Computed values

Q: What does PBE give for Ti4Ru5Ni (space group P4/mmm)?
A: The D(E) averaged from about 0.2 eV below to about 0.2 eV above EF is 0.745 states/eV per atom, the spin polarisation near the Fermi level is -12.97 % and the maximum local spin moment is 0.631 Bohr magnetons.

Task: estimate the PBEsol result for NaMgP (space group P63mc).
Answer: ΔHf -0.44 eV per atom

Q: What does PBE give for orthorhombic GeTeSe₄ (space group Cmmm, no. 65)?
A: The D(E) averaged from about 0.2 eV below to about 0.2 eV above EF is 0.611 states/eV per atom.

Q: What does PBEsol give for tetragonal barium calcium hafnium oxide BaCaHf₂O₆ (space group P4/mmm, no. 123)?
A: The density is 7.546 g/cm3, the mean NN distance is 2.222 Å, the cell parameter a is 5.813 Å, the unit-cell edge length c is 4.105 Å and the mean distance d_avg of the 12 nearest atoms from the Ba site is 2.923 Å.

Measurements on SiO2 (Fd-3m) find a volume of 15.04 Å³/atom (diffraction).
Task: estimate the Vashishta (force field) result for beta-cristobalite silica (space group Fd3̄m, no. 227).
Answer: mean atomic volume 17.3 A^3/atom

Task: estimate the MS2 result for bismuth-V.
Answer: D(E) averaged from about 0.2 eV below to about 0.2 eV above EF 0.627 states/eV per atom and average band velocity magnitude at EF 14.17 10⁵ m/s

Task: estimate the PBEsol result for MnFe2Co2 (space group Fmmm) (+1.5% biaxial strain in the (001) plane).
Answer: cell parameter a 2.798 Å, unit cell dimension b 4.038 Å, unit-cell edge length c 19.59 Å, density 8.539 g/cm3, mean NN distance 2.404 Å and minimum first-shell distance around Fe 2.403 Å

Q: What does SevenNet-l3i5 (machine-learned potential) give for rhombohedral ordered Zr₀.₈Hf₀.₂O₂ (space group R3̄m, no. 166)?
A: The ΔHf is -3.32 eV per atom.

Task: estimate the PBE result for monoclinic ordered W₀.₅Mo₀.₅N (space group Cc, no. 9) (remark: doubtful: it includes the strain energy of another functional's geometry).
Answer: ΔHf -0.31 eV per atom

Q: What does r2SCAN give for AgCu2Co (space group P-6m2) (remark: doubtful: it includes the strain energy of another functional's geometry)?
A: The ΔHf is 0.21 eV per atom.

Q: What does PBEsol give for Ni2GeSi (space group Pmc21)?
A: The DOS at the Fermi level is 0.281 states/eV per atom.

Q: What does LDA give for monoclinic ordered Sn₀.₅Ge₀.₅Te (space group Cm, no. 8) (remark: doubtful: it includes the strain energy of another functional's geometry)?
A: The ΔHf is -0.15 eV per atom.

Task: estimate the r2SCAN result for rhombohedral SnSi₄C₂Ge₃ (space group R3m, no. 160).
Answer: D(E) averaged from about 0.2 eV below to about 0.2 eV above EF 0.232 states/eV per atom

Task: estimate the MACE-MPA-0 (machine-learned potential) result for tetragonal Ca₂CuAsO₄ (space group P4/mmm, no. 123).
Answer: lowest optical phonon frequency at Γ (imaginary shown as negative) -286.6 cm⁻¹

Task: estimate the PBE result for monoclinic ruthenium iron boride Ru₇Fe₅B₃ (space group P2/m, no. 10).
Answer: ΔHf -0.03 eV per atom

Q: What does PBE give for monoclinic molybdenum carbide Mo₆C₅ (space group C2/m, no. 12)?
A: The mean atomic volume is 11.4 A^3/atom.